First-principles data

With rev-vdW-DF2, we obtain for GaAl2In2ScN6 [Cm] a theoretical VBM–CBM gap of 1.43 eV.

Calculations on GaAlN2 [P3m1] with PBE yield a theoretical VBM–CBM gap of 2.59 eV.

Calculations on the (10-10) surface of wurtzite CdSe [P63mc] (14.8 Å film) with HSEsol yield a theoretical VBM–CBM gap of 1.93 eV. In experiments on bulk CdSe (wurtzite, P63mc), the band gap is 1.73 eV.

Calculations on ordered Zn0.5Cd0.5S [P-4m2] with HSE06@PBE yield a theoretical VBM–CBM gap of 2.33 eV.

With vdW-DF2, we obtain for the (110) surface of PtPdAuIn [Pmm2] (7.1 Å film) a theoretical VBM–CBM gap of 0.00 eV.

With r2SCAN, we obtain for face-centered cubic Li(001) (17.2 Å thin film) a theoretical VBM–CBM gap of 0.00 eV. Experiment gives bulk Li (bcc, Im-3m) a band gap of 0 eV (a metal, no gap).

With LDA, we obtain for In2Zn(101) [I4/mcm] (10.8 Å thin film) a theoretical VBM–CBM gap of 0.00 eV.

With PBE, we obtain for Ti4CN [F222] a theoretical VBM–CBM gap of 0.00 eV.

Calculations on the (100) surface of CuSe2 [Pnnm] (5.0 Å film) with LDA yield a theoretical VBM–CBM gap of 0.00 eV. Experiment gives bulk CuSe2 (Pa-3) a band gap of 0 eV (a metal, no gap).

With HSE06@PBE, we obtain for a nanosheet of BiSbI6 [R3] (layer count 2) a theoretical VBM–CBM gap of 2.84 eV.

Calculations on AlInPAs [R3m] with PBEsol yield a theoretical VBM–CBM gap of 0.56 eV.

Calculations on the (11-20) surface of C2Si [P3m1] (5.9 Å film) with HSE03 yield a theoretical VBM–CBM gap of 0.80 eV.

Calculations on a nanosheet of Nb2PdS3Se3 [Cm] (layer count 2) with r²SCAN+D3(BJ) yield a theoretical VBM–CBM gap of 0.00 eV.

Calculations on GaInNAs [R3m] with LDA yield a theoretical VBM–CBM gap of 0.00 eV.

With PBE, we obtain for the (010) surface of Ga4PAs3 [Cm] (6.0 Å film) a theoretical VBM–CBM gap of 0.38 eV. As measured, Ga4PAs3 (alloy, F-43m) has a band gap of 1.72 eV (film, photoluminescence).

Calculations on the (110) surface of CdO [F-43m] (9.0 Å film) with PBEsol yield a theoretical VBM–CBM gap of 0.51 eV. When bulk CdO (Fm-3m) is measured, the optical gap is 2.1 eV (mostly optical gaps, may exceed electronic gap).

Calculations on the (010) surface of InGaAlAs3 [Imm2] (8.2 Å film) with HSE06@PBE yield a theoretical VBM–CBM gap of 1.63 eV.

With HSE06, we obtain for rock-salt PbS a theoretical VBM–CBM gap of 0.75 eV. Measurements on it find a band gap of 0.4 eV (galena).

Calculations on beta-Si3N4 with PBE0@PBE yield a theoretical VBM–CBM gap of 6.45 eV. Experimentally, Si3N4 (amorphous) has a band gap of 5.0 eV (298 K).

With rev-vdW-DF2, we obtain for MoSeTe [P3m1] a theoretical VBM–CBM gap of 0.15 eV.

With MS2, we obtain for Si5Ge3 [Cm] a theoretical VBM–CBM gap of 0.65 eV.

With HSE06@PBE, we obtain for ilmenite SnCdO3 a theoretical VBM–CBM gap of 2.70 eV. In the lab, SnCdO3 (R-3) shows a band gap of 3.07 eV (ilmenite).

With HSE06, we obtain for trigonal Te(10-11) [P3121] (11.6 Å thin film) a theoretical VBM–CBM gap of 0.00 eV. In the lab, bulk Te (P3121) shows a band gap of 0.32 eV (298 K).

With PBE, we obtain for the (10-10) surface of CrMnSe2 [P-3m1] (9.9 Å film) (remark: not the ground state) a theoretical VBM–CBM gap of 0.00 eV.

Calculations on TiSiC2 [R3m] with PBE yield a theoretical VBM–CBM gap of 1.28 eV.

With WC, we obtain for SnCu3(0001) [P63/mmc] (10.8 Å thin film) a theoretical VBM–CBM gap of 0.00 eV. Experiment gives bulk SnCu3 (Cmcm) a band gap of 0 eV (metallic, no gap).

Calculations on Ni2Pt(001) [P2/m] (18.8 Å thin film) with PBEsol yield a theoretical VBM–CBM gap of 0.00 eV.

Calculations on beta-Ge3N4(0001) (6.2 Å thin film) with WC yield a theoretical VBM–CBM gap of 1.05 eV.

With HSE06@PBE, we obtain for a (010) film of HfZrO4 (about 10 Å thick (on the ordered crystal's own axes), with S for the outermost O) a theoretical VBM–CBM gap of 3.70 eV.

Calculations on a nanosheet of ordered CdI1.5Cl0.5 with LDA yield a theoretical VBM–CBM gap of 2.10 eV.

With PBEsol, we obtain for Ge(001) [P43212] (5.3-Å-thick slab passivated with hydrogen) a theoretical VBM–CBM gap of 1.83 eV.

With PBE, we obtain for ordered In0.5Ga0.5Bi(11-20) [P3m1] (9.2 Å thin film) a theoretical VBM–CBM gap of 0.57 eV.